Simulation summary

Compound  Space group  System  experimental value  Functional  Remark  Calculated band gap [eV]
Ca2O3S3ScW  P1  -  -  GGA-PBEsol  doubtful: a missing or small moment may come from starting with too little spin, or none  0.0
BeCd4S5  I-4  pressure: 1 GPa  -  r²SCAN  -  2.1
Au4BrClRb6  I4/mmm  -  -  HSE06  -  1.2
VPdSi  P63/mmc  -  -  HSE06  -  0.0
Ca2GeN4Zr  P2/m  pressure: 4 GPa  -  evGW0@PBEsol  -  1.6
AgAlCl6Rb2  Fm-3m  -  -  mTASK  -  4.1
PbSnSe2  P4/mmm  -1.6% biaxial strain in the (001) plane  -  BEEF-vdW  -  0.0
Al3AsSb2  P3m1  -1.6% biaxial strain in the (0001) plane  -  HSE06  -  1.2
C4Si2VW  P3m1  cell parameters taken from NbWSi2C4  -  SCAN  -  0.0
cassiterite (O2Sn)  -  under +3% shear between [100] and [001]  unstrained O2Sn (P42/mnm): band gap = 3.6 eV (300 K, optical)  HSE06  -  2.8
GeSiSrZn2  I4mm  -  -  rev-vdW-DF2  -  0.0
AgAlCdMnO4  I-4  -  -  r²SCAN  -  0.0
Ge3PbSi8  P3m1  -  -  rev-vdW-DF2  -  0.0
As2CdO6Pb  R3  -  -  GGA-PBEsol  -  1.2
Cd2GaLiTe4  I-42m  pressure: 3 GPa  -  HSE06  -  2.3
Al4As3Bi  P-43m  cell parameters taken from Ga4As3Bi  -  GW (G0W0 from r2SCAN)  -  1.1
ScInS2  R3m  -3.6% biaxial strain in the (0001) plane, other dimensions held  -  HSE06  -  0.6
IO4Sb3  P4/mmm  -  -  HSE06  -  1.5
B2Rh3Sc  P6/mmm  under +1.5% shear between [0001] and [1-100]  -  HSE06  -  0.0
half-Heusler NaSbZn  F-43m  -  -  GGA-PBEsol  doubtful: the gap is so narrow that the bands may be crossed or inverted  0.0
S3Se3Sn2Zr  P3m1  pressure: 2 GPa  -  HSE06+D3(BJ)  -  1.0
Mg2Cd2STe3  Cm  -3.6% biaxial strain in the (001) plane, other dimensions held  -  DD-r2SCANH  -  2.7
MgCd2O3  P3m1  -  -  GGA-PBEsol  -  0.2
Al4AsInSb4  R3m  uniaxial ε_[11-20] = +1.5%, ε_⊥ = 0  -  HSE03  -  0.3